Calculated properties

[r²SCAN] NaCm(SO4)2 (space group P-1, No. 2): calculated least direct gap = 4.60 eV
[r²SCAN] bismuth oxide (space group P2_1/c, No. 14): calculated least direct gap = 2.80 eV, calculated band gap with spin-orbit coupling = 2.50 eV; vs expt.: Bi2O3 (monoclinic alpha (JCPDS 71-2274), P21/c): band gap 2.79 eV (powder, UV-vis diffuse reflectance); Bi2O3 (β, tetragonal, P-421c): band gap 2.58 eV
[HSE06] NH4MnPO4·H2O (space group Pnma): calculated least direct gap = 4.99 eV
[HSE06] potassium octahydrotriborate (space group Cmcm, No. 63): calculated least direct gap = 7.14 eV, calculated band gap with spin-orbit coupling = 6.99 eV
[r2SCAN+rVV10] Rb2SnTe2 (space group Cmc21): calculated least direct gap = 1.41 eV, calculated band gap with spin-orbit coupling = 1.19 eV
[r2SCAN+rVV10] C10H14O5 (space group P-1): calculated least direct gap = 3.58 eV
[HSE06] At3H2K3 (space group P-1, No. 2): calculated least direct gap = 4.31 eV, calculated band gap with spin-orbit coupling = 3.40 eV, calculated least direct gap with spin-orbit coupling = 3.40 eV
[HSE06] AsLa4NP2 (space group Cmcm, No. 63): calculated least direct gap = 0.55 eV, calculated band gap with spin-orbit coupling = 0.37 eV
[HSE06] Cl8CsGa2K (space group R-3, No. 148): calculated least direct gap = 6.23 eV, calculated band gap with spin-orbit coupling = 6.19 eV
[HSE06] Ba3OP2 (space group Pbam, No. 55): calculated least direct gap = 1.05 eV, calculated band gap with spin-orbit coupling = 1.05 eV
[HSE06] Ba3MnO15Ta4 (space group P4/mbm, No. 127): calculated least direct gap = 2.19 eV, calculated band gap with spin-orbit coupling = 2.19 eV
[HSE06] Co3MgO13P3 (space group P-1, No. 2): calculated least direct gap = 2.34 eV
[HSE06] CoMgO3 (space group P-1, No. 2): calculated least direct gap = 2.82 eV
[HSE06] ErPuRb2Te4 (space group P2/m, No. 10) (remark: 4f levels left out): calculated least direct gap = 1.97 eV
[GW (G0W0 from r2SCAN)] beta-bismuth trifluoride: calculated least direct gap = 7.51 eV, quasiparticle weight at valence top = 0.80, quasiparticle weight at conduction bottom = 0.84, calculated band gap with spin-orbit coupling = 6.30 eV, calculated least direct gap with spin-orbit coupling = 6.40 eV
[HSE06] F7Li2Pa (space group C2/c, No. 15): calculated least direct gap = 6.42 eV, calculated band gap with spin-orbit coupling = 6.10 eV, calculated least direct gap with spin-orbit coupling = 6.10 eV
[HSE06] CoSbSe (space group P2_13, No. 198): calculated least direct gap = 1.35 eV, calculated band gap with spin-orbit coupling = 1.17 eV, calculated least direct gap with spin-orbit coupling = 1.33 eV
[HSE06] Ag6AuF12 (space group P-1, No. 2): calculated least direct gap = 0.30 eV, calculated band gap with spin-orbit coupling = 0.27 eV
[HSE06] C16H13BrO (space group P-1): calculated least direct gap = 3.31 eV, calculated band gap with spin-orbit coupling = 3.24 eV
[HSE06] CdRb4Sb2 (space group R-3m, No. 166): calculated least direct gap = 1.40 eV, calculated band gap with spin-orbit coupling = 1.22 eV, calculated least direct gap with spin-orbit coupling = 1.22 eV
[HSE06] Cl8CsMoTl2 (space group P2/m, No. 10): calculated least direct gap = 0.48 eV
[HSE06] C12H14Cl4N2Pt (space group P-1, No. 2): calculated least direct gap = 3.31 eV, calculated band gap with spin-orbit coupling = 3.01 eV, calculated least direct gap with spin-orbit coupling = 3.03 eV
[HSE06] BeHgTe2 (space group I-42d, No. 122): calculated least direct gap = 1.91 eV, calculated band gap with spin-orbit coupling = 1.60 eV, calculated least direct gap with spin-orbit coupling = 1.60 eV
[HSE06] At2Ba3O2 (space group C2/m, No. 12): calculated least direct gap = 3.55 eV, calculated band gap with spin-orbit coupling = 3.03 eV, calculated least direct gap with spin-orbit coupling = 3.03 eV
[HSE06] RbCu2ZrCl8 (space group P-1): calculated least direct gap = 1.06 eV
[HSE06] barium cyanamide (space group R-3m, No. 166): calculated least direct gap = 5.07 eV, calculated band gap with spin-orbit coupling = 3.98 eV
[HSE06] CdAu2Br4 (space group I-42m): calculated least direct gap = 1.67 eV, calculated band gap with spin-orbit coupling = 1.55 eV, calculated least direct gap with spin-orbit coupling = 1.55 eV
[HSE06] AgLuRaS3 (space group C2/m, No. 12): calculated least direct gap = 2.06 eV, calculated band gap with spin-orbit coupling = 2.00 eV, calculated least direct gap with spin-orbit coupling = 2.05 eV
[HSE06] F6HgK2Yb (space group C2, No. 5): calculated least direct gap = 2.52 eV
[HSE06] CdCl14Fe (space group P1, No. 1): calculated least direct gap = 0.75 eV
[HSE06] C16H12Cd3N2O16 (space group P-1, No. 2): calculated least direct gap = 4.06 eV, calculated band gap with spin-orbit coupling = 4.05 eV
[HSE06] AsIrTe (space group P2_13, No. 198): calculated least direct gap = 2.01 eV, calculated band gap with spin-orbit coupling = 1.43 eV, calculated least direct gap with spin-orbit coupling = 1.95 eV